DFT results

crystal  space group  system  theory  remark  result  measured
BeZnTe₂  P3m1  neutral tellurium on the zinc site, 36-atom cell  DFT-LDA  -  calculated width of the largest electronic gap close to EF 0.609 eV; calculated ε(lowest unoccupied) − ε(highest occupied) 0.609 eV  -
LiLa₂FeO₆  R-3  iron-site gold, 1 in 4  HSE06 hybrid DFT  not the ground state  calculated width of the largest electronic gap close to EF 2.662 eV; calculated ε(lowest unoccupied) − ε(highest occupied) 2.662 eV; net spin magnetic moment per cell 9 Bohr magnetons; highest spin magnetic moment among all atomic sites 2.723 Bohr magnetons  -
Ba₃In₂WO₉  P-3m1  -  B3LYP  -  calculated width of the largest electronic gap close to EF 4.195 eV; calculated ε(lowest unoccupied) − ε(highest occupied) 4.195 eV  -
Tl₃In₂I₅  C2/m  -  r2SCAN meta-GGA  -  calculated width of the largest electronic gap close to EF 1.929 eV; calculated ε(lowest unoccupied) − ε(highest occupied) 1.929 eV  -
Ba₅Nb₄O₁₅  P-3m1  -  DSH  -  calculated width of the largest electronic gap close to EF 5.214 eV; calculated ε(lowest unoccupied) − ε(highest occupied) 5.214 eV  band gap 3.85 eV (layered perovskite)
Mo₄S₅Se₃  P3m1  -  r2SCANh  -  calculated width of the largest electronic gap close to EF 0.571 eV; calculated ε(lowest unoccupied) − ε(highest occupied) 0.571 eV  -
wurtzite zinc selenide  -  zinc-site scandium, 1 in 24  HSE06 hybrid DFT  doubtful: the moment doesn't fit the electron count, so bands are partly filled on this k-mesh  calculated width of the largest electronic gap close to EF 2.488 eV; calculated ε(lowest unoccupied) − ε(highest occupied) 0.000 eV; net spin magnetic moment per cell 0.750 Bohr magnetons; highest spin magnetic moment among all atomic sites 0.548 Bohr magnetons  undoped ZnSe (wurtzite, P63mc): band gap 2.8 eV (300 K, direct)
GaPOS₃  P1  oxygen-site chlorine, 16.7% Cl  HISS  -  calculated width of the largest electronic gap close to EF 2.070 eV; calculated ε(lowest unoccupied) − ε(highest occupied) 2.070 eV; net spin magnetic moment per cell 1 Bohr magnetons; highest spin magnetic moment among all atomic sites 0.282 Bohr magnetons  -
15R-zinc sulfide  R3m  -  DFT (PBEsol)  -  calculated width of the largest electronic gap close to EF 2.115 eV; calculated ε(lowest unoccupied) − ε(highest occupied) 2.115 eV  ZnS (zincblende, F-43m): band gap 3.66 eV (300 K, direct)
Cs₂GeSe₃  C2/m  neutral selenium vacancy (site 1 of 3), 36-atom cell  DD-r2SCANH  -  calculated width of the largest electronic gap close to EF 3.264 eV; calculated ε(lowest unoccupied) − ε(highest occupied) 3.264 eV  -
scheelite-type zirconium silicate  -  silicon-site lithium, 1 in 4  HSE06 hybrid DFT  -  calculated width of the largest electronic gap close to EF 3.455 eV; calculated ε(lowest unoccupied) − ε(highest occupied) 0.328 eV; net spin magnetic moment per cell 3 Bohr magnetons; highest spin magnetic moment among all atomic sites 0.660 Bohr magnetons  undoped ZrSiO4 (phase not stated): band gap 6.5 eV
Cd4Al6O12S  I-43m  neutral Al vacancy, 46-atom cell  DD-r2SCANH  doubtful  calculated width of the largest electronic gap close to EF 2.733 eV  -
Ag4Te11SI4  P1  close pair  AM05  -  calculated width of the largest electronic gap close to EF 1.133 eV; calculated ε(lowest unoccupied) − ε(highest occupied) 1.133 eV  -
chalcopyrite CuAlSe2  I-42d  Ag substituting for Cu, 10% Ag  vdW-DF3-opt2  -  calculated width of the largest electronic gap close to EF 0.849 eV; calculated ε(lowest unoccupied) − ε(highest occupied) 0.849 eV  undoped CuAlSe2 (I-42d): band gap 2.61 eV (diffuse reflectance)
copper metasilicate  Pmma  oxygen-site chlorine (2-fold site), 1 in 18  DD-RSH-CAM  not the ground state; doubtful: the moment doesn't fit the electron count, so bands are partly filled on this k-mesh  calculated width of the largest electronic gap close to EF 5.812 eV; calculated ε(lowest unoccupied) − ε(highest occupied) 0.000 eV; net spin magnetic moment per cell 5.25 Bohr magnetons; highest spin magnetic moment among all atomic sites 0.890 Bohr magnetons  undoped CuSiO3 (dehydrated dioptase, R-3): band gap 3.52 eV (powder, 300 K, UV-VIS reflectance)
Ga₂AlPAs₂  C2  -  PBEsol+D3(BJ)  -  calculated width of the largest electronic gap close to EF 1.246 eV; calculated ε(lowest unoccupied) − ε(highest occupied) 1.246 eV  -
YAgS₂  P3m1  neutral sulfur on the silver site, 36-atom cell  r2SCAN meta-GGA  doubtful: a label or description may not fit the structure that was computed  calculated width of the largest electronic gap close to EF 2.245 eV; calculated ε(lowest unoccupied) − ε(highest occupied) 0.000 eV  -
tetragonal strontium titanate  I4/mcm  -  B3LYP  -  calculated width of the largest electronic gap close to EF 3.639 eV; calculated ε(lowest unoccupied) − ε(highest occupied) 3.639 eV  band gap 3.25 eV (perovskite, single crystal, 8 K, time-gated photoluminescence)
Cd₆S₅Te  Cm  -  DFT-LDA  -  calculated width of the largest electronic gap close to EF 0.239 eV; calculated ε(lowest unoccupied) − ε(highest occupied) 0.239 eV  -
Ba₂LaRuO₆  R-3  -  HLE16  not the ground state  calculated width of the largest electronic gap close to EF 1.241 eV; calculated ε(lowest unoccupied) − ε(highest occupied) 1.241 eV  -
KBiSe₂  R3m  neutral selenium vacancy (site 2 of 2), 28-atom cell  HSE06 hybrid DFT  -  calculated width of the largest electronic gap close to EF 1.241 eV; calculated ε(lowest unoccupied) − ε(highest occupied) 1.241 eV  KBiSe2 (R-3m): optical gap 1.09 eV (at room temperature, by diffuse reflectance, on a powder)
delafossite ScCuO2  R-3m  -  HSE06 hybrid DFT  -  calculated width of the largest electronic gap close to EF 3.607 eV; calculated ε(lowest unoccupied) − ε(highest occupied) 3.607 eV  optical gap 3.88 eV (3-layer polytype, powder, UV-vis absorption spectra)
germanium disulfide  Fdd2  germanium-site iridium (site 1 of 2), 16.7% Ir  B3LYP  -  calculated width of the largest electronic gap close to EF 1.592 eV; calculated ε(lowest unoccupied) − ε(highest occupied) 1.592 eV; net spin magnetic moment per cell 1 Bohr magnetons; highest spin magnetic moment among all atomic sites 0.447 Bohr magnetons  undoped GeS2 (phase not stated): band gap 3.4 eV
Ni₃Se₄O₁₀Cl₂  C2/m  nickel-site iron (site 1 of 2), 11.1% Fe  r2SCAN meta-GGA  not the ground state; doubtful  calculated width of the largest electronic gap close to EF 1.495 eV  -
ZnInF₅  C2/c  neutral indium on the zinc site, 28-atom cell  HSE06 hybrid DFT  -  calculated width of the largest electronic gap close to EF 4.960 eV; calculated ε(lowest unoccupied) − ε(highest occupied) 0.000 eV  -
RbIn5S8  C2/m  As substituting for S (site 2 of 4), 6.25% As  DFT (PBEsol)  -  calculated width of the largest electronic gap close to EF 0.914 eV; calculated ε(lowest unoccupied) − ε(highest occupied) 0.000 eV  -
InGa₆AlN₈  F-43m  -  EV93  -  calculated width of the largest electronic gap close to EF 1.729 eV; calculated ε(lowest unoccupied) − ε(highest occupied) 1.729 eV  -
beta-NaFeO2-type magnesium silicon nitride  -  magnesium-site antimony, 25% Sb  HSE06 hybrid DFT  doubtful: the cells may differ in a second way, such as a distortion that only some of them made, so their differences needn't come from the stated change  calculated width of the largest electronic gap close to EF 0.909 eV; calculated ε(lowest unoccupied) − ε(highest occupied) 0.872 eV  undoped MgSiN2 (Pna21): band gap 5.6 eV (X-ray emission and absorption)
Ca₃Mg₂Cu₂As₄  P-3m1  calcium-site bismuth (9-fold site), 1 in 9  HSE06 hybrid DFT  doubtful  calculated width of the largest electronic gap close to EF 0.329 eV  -
Cd₂HgTe₃  Cm  -  HSE06 hybrid DFT  -  calculated width of the largest electronic gap close to EF 1.021 eV; calculated ε(lowest unoccupied) − ε(highest occupied) 1.021 eV  -
CdZnO₂  R3m  neutral zinc vacancy (site 2 of 2), 32-atom cell  r2SCAN+rVV10  -  calculated width of the largest electronic gap close to EF 0.332 eV; calculated ε(lowest unoccupied) − ε(highest occupied) 0.000 eV  -
CdSnSiO₅  C2/c  silicon-site aluminum, 1 in 4  HISS  -  calculated width of the largest electronic gap close to EF 3.019 eV; calculated ε(lowest unoccupied) − ε(highest occupied) 2.071 eV; net spin magnetic moment per cell 1 Bohr magnetons; highest spin magnetic moment among all atomic sites 0.432 Bohr magnetons  -